{"compound": "orthorhombic ordered PbSe0.5Te0.5", "space_group": "No. 25", "system": "uniaxial strain ∥ [010]: +1.6%", "method": "DFT (LDA)", "remark": "doubtful: the gap is so narrow that the bands may be crossed or inverted", "calculated energy band gap [eV]": 0.03, "measured": "unstrained PbSe0.5Te0.5 (alloy, Fm-3m): band gap 0.3 eV (300 K, optical gap)"}
{"compound": "rhombohedral Zn2ScAl3O8 (zinc scandium aluminum oxide)", "space_group": "No. 166", "method": "DSH", "calculated energy band gap [eV]": 7.03}
{"compound": "rhombohedral LaCuO3", "system": "uniaxial strain ∥ [11-20]: +2.4%", "method": "hybrid DFT (HSE06)", "remark": "doubtful: it relaxed to a cell whose proportions differ from the given one's by over 8%", "calculated energy band gap [eV]": 0.74}
{"compound": "tetragonal Cu2MnSiSe4", "space_group": "No. 121", "system": "biaxial ε_∥ = +1.6%, (001) plane", "method": "SevenNet-0 (machine-learned potential)", "mean atomic volume [Å³ per atom]": 22.3}
{"compound": "tetragonal CsMg4P2As", "space_group": "No. 123", "method": "DFT (PBEsol)", "enthalpy of formation [eV atom⁻¹]": -0.65}
{"compound": "tetragonal Cs2HgSnSe4 (cesium mercury tin selenide)", "space_group": "No. 82", "method": "DFT (LDA)", "mean atomic volume [Å³ per atom]": 33.4}
{"compound": "monoclinic Ga2Al2TeSe5", "space_group": "No. 8", "method": "DFT (LDA)", "enthalpy of mixing ΔH_mix from the Cmc21 end members GaAlSe3 and GaAlTe3 [meV atom⁻¹]": 18.11, "hole effective mass m_h* harmonically averaged over directions [m₀]": 0.394}
{"compound": "monoclinic CdHgZnSe3 (cadmium mercury zinc selenide)", "space_group": "No. 8", "method": "DFT (PBEsol)", "G_VRH [GPa]": 18.31, "VRH Young's modulus [GPa]": 49.49, "isotropic Poisson ratio (VRH)": 0.351, "polycrystalline longitudinal elastic wave velocity v_l [km s⁻¹]": 3.509, "aggregate shear-wave velocity V_S [km s⁻¹]": 1.680, "θ_D from the mean sound velocity [K]": 189.3}